{"formula": "V2NbFeO8", "sg": "Cmmm", "xc": "r²SCAN+U", "largest atomic moment [μB]": 3.98, "magnetisation [T]": 0.00, "lead of parallel spins over the best other order [meV per magnetic atom]": -33}
{"formula": "SnMnF6", "sg": "R-3", "xc": "r²SCAN+U+rVV10", "largest atomic moment [μB]": 4.27, "magnetisation [T]": 0.00, "lead of parallel spins over the best other order [meV per magnetic atom]": -2}
{"formula": "BaMnO4", "sg": "I41/a", "xc": "r²SCAN+U", "largest atomic moment [μB]": 0.84, "magnetisation [T]": 0.13, "size of the spin polarisation at Fermi level [%]": 100, "lead of parallel spins over the best other order [meV per magnetic atom]": 1}
{"formula": "sodium iron trifluoride (NaFeF3)", "sg": "Cmcm", "xc": "PBE", "largest atomic moment [μB]": 3.38, "magnetisation [T]": 0.00, "lead of parallel spins over the best other order [meV per magnetic atom]": -20, "lab value": "NaFeF3 (Pnma): ordered moment 4.246 μB (for Fe, 2 K, neutron powder diffraction)"}
{"formula": "RuLi3O4", "sg": "P2/c", "xc": "r2SCAN", "largest atomic moment [μB]": 1.44, "magnetisation [T]": 0.00, "lead of parallel spins over the best other order [meV per magnetic atom]": -28}
{"formula": "OsCrSr2O6", "sg": "I4/m", "xc": "PBE", "largest atomic moment [μB]": 2.00, "magnetisation [T]": 0.00, "lab value": "OsCrSr2O6 (R-3): ordered moment 2.03 μB (for Cr, give or take 0.3, at 2 K, by neutron diffraction, on a powder); OsCrSr2O6 (R-3): saturation moment per atom 0.022 μB (polycrystal, 4.5 K, vibrating-sample magnetometry up to 35 T)"}
{"formula": "CdNi4Ho", "sg": "F-43m", "xc": "r2SCAN", "remark": "4f moments left out", "largest atomic moment [μB]": 0.22, "magnetisation [T]": 0.10, "size of the spin polarisation at Fermi level [%]": 30, "lead of parallel spins over the best other order [meV per magnetic atom]": 6}
{"formula": "GdCs3I6", "sg": "P-31c", "xc": "PBE", "largest atomic moment [μB]": 6.92, "magnetisation [T]": 0.13, "lead of parallel spins over the best other order [meV per magnetic atom]": 0.0}
{"formula": "MoVFeO7", "sg": "P-1", "xc": "PBE", "largest atomic moment [μB]": 3.70, "magnetisation [T]": 0.00, "lead of parallel spins over the best other order [meV per magnetic atom]": -34, "lab value": "ordered moment 4 μB (for Fe, at 4 K, by neutron diffraction)"}
{"formula": "Sr2CoO3F", "sg": "Fmm2", "xc": "r²SCAN+U+rVV10", "largest atomic moment [μB]": 2.86, "magnetisation [T]": 0.00, "lead of parallel spins over the best other order [meV per magnetic atom]": -151, "lab value": "Sr2CoO3F (alloy, I4/mmm): ordered moment 3.18 μB (for Co, 3 K, neutron powder diffraction)"}
{"formula": "CrTlF4", "sg": "C2/c", "xc": "r²SCAN+U", "largest atomic moment [μB]": 2.37, "magnetisation [T]": 0.00, "lead of parallel spins over the best other order [meV per magnetic atom]": -5}
{"formula": "Fe2LuO4", "sg": "Cm", "xc": "r²SCAN+U", "largest atomic moment [μB]": 3.82, "magnetisation [T]": 0.07, "size of the spin polarisation at Fermi level [%]": 16, "lead of parallel spins over the best other order [meV per magnetic atom]": -29, "lab value": "Fe2LuO4 (R-3m): net moment 0.414 μB/atom (a saturated moment, from the magnetisation)"}
{"formula": "Sc2ZnIn", "sg": "Fm-3m", "xc": "r2SCAN", "remark": "the magnetic order is undecided", "largest atomic moment [μB]": 0.05, "magnetisation [T]": 0.02, "size of the spin polarisation at Fermi level [%]": 1, "lead of parallel spins over the best other order [meV per magnetic atom]": 0.0}
{"formula": "MnYLa2O6", "sg": "P2_1/c", "xc": "r2SCAN", "remark": "the magnetic order is undecided", "largest atomic moment [μB]": 3.26, "magnetisation [T]": 0.33, "lead of parallel spins over the best other order [meV per magnetic atom]": 0.0}
{"formula": "Fe2HfSi2", "sg": "Pbcm", "xc": "PBE", "largest atomic moment [μB]": 1.38, "magnetisation [T]": 0.00, "size of the spin polarisation at Fermi level [%]": 0.0, "lead of parallel spins over the best other order [meV per magnetic atom]": -47}
{"formula": "GaCoMn8", "sg": "Pc", "xc": "r2SCAN", "largest atomic moment [μB]": 3.71, "magnetisation [T]": 0.00, "size of the spin polarisation at Fermi level [%]": 0.0, "lead of parallel spins over the best other order [meV per magnetic atom]": -191}
{"formula": "AlTiHf", "sg": "P6_3/mmc", "xc": "r2SCAN", "largest atomic moment [μB]": 0.74, "magnetisation [T]": 0.00, "size of the spin polarisation at Fermi level [%]": 0.0, "lead of parallel spins over the best other order [meV per magnetic atom]": -22}
{"formula": "V3AsCl3", "sg": "R-3m", "xc": "r2SCAN", "largest atomic moment [μB]": 2.50, "magnetisation [T]": 0.00, "lead of parallel spins over the best other order [meV per magnetic atom]": -104.8}
{"formula": "CrFe2F6", "sg": "P2", "xc": "r²SCAN+U", "largest atomic moment [μB]": 3.48, "magnetisation [T]": 0.00, "lead of parallel spins over the best other order [meV per magnetic atom]": -16}
{"formula": "OsFeSr2O6", "sg": "Fm-3m", "xc": "r²SCAN+U", "largest atomic moment [μB]": 3.95, "magnetisation [T]": 0.00, "lead of parallel spins over the best other order [meV per magnetic atom]": -122}
{"formula": "Ti3MnN4", "sg": "I4/mmm", "xc": "r2SCAN", "remark": "the magnetic order is undecided", "largest atomic moment [μB]": 3.34, "magnetisation [T]": 0.53, "size of the spin polarisation at Fermi level [%]": 1, "lead of parallel spins over the best other order [meV per magnetic atom]": 3}
{"formula": "CrLiNaO3", "sg": "Fddd", "xc": "r²SCAN+U", "largest atomic moment [μB]": 1.71, "magnetisation [T]": 0.00, "lead of parallel spins over the best other order [meV per magnetic atom]": -8}
{"formula": "Gd4TeSeS4", "sg": "P2/m", "xc": "r²SCAN+D3", "largest atomic moment [μB]": 6.96, "magnetisation [T]": 0.00, "lead of parallel spins over the best other order [meV per magnetic atom]": -3}
{"formula": "huntite-type lanthanum iron borate", "xc": "r2SCAN", "largest atomic moment [μB]": 3.94, "magnetisation [T]": 0.00, "lead of parallel spins over the best other order [meV per magnetic atom]": -29}
{"formula": "VCuF6", "sg": "P-1", "xc": "r²SCAN+U", "largest atomic moment [μB]": 0.78, "magnetisation [T]": 0.00, "lead of parallel spins over the best other order [meV per magnetic atom]": -26}
{"formula": "CrBi3O6", "sg": "P2_1/m", "xc": "r²SCAN+U", "largest atomic moment [μB]": 2.42, "magnetisation [T]": 0.00, "lead of parallel spins over the best other order [meV per magnetic atom]": -9}
{"formula": "ZrMnKF7", "sg": "Cmcm", "xc": "PBE", "largest atomic moment [μB]": 4.22, "magnetisation [T]": 0.00, "lead of parallel spins over the best other order [meV per magnetic atom]": -1}
{"formula": "Ti3HgN", "sg": "Pm-3m", "xc": "PBE", "largest atomic moment [μB]": 0.18, "magnetisation [T]": 0.13, "size of the spin polarisation at Fermi level [%]": 3, "lead of parallel spins over the best other order [meV per magnetic atom]": 0.0}
{"formula": "U4Pd7Ga6", "sg": "Im-3m", "xc": "PBE", "largest atomic moment [μB]": 2.23, "magnetisation [T]": 0.00, "size of the spin polarisation at Fermi level [%]": 0.0, "lead of parallel spins over the best other order [meV per magnetic atom]": -9}
{"formula": "Cr3KS3", "sg": "P6_3/m", "xc": "r2SCAN", "largest atomic moment [μB]": 3.05, "magnetisation [T]": 0.00, "lead of parallel spins over the best other order [meV per magnetic atom]": -353}
{"formula": "Mg4Ni2GeO8", "sg": "I4/mmm", "xc": "r²SCAN+U", "largest atomic moment [μB]": 1.66, "magnetisation [T]": 0.00, "lead of parallel spins over the best other order [meV per magnetic atom]": -117}
{"formula": "Mn2FeZnN", "sg": "P4/mmm", "xc": "r2SCAN", "largest atomic moment [μB]": 3.10, "size of the spin polarisation at Fermi level [%]": 34}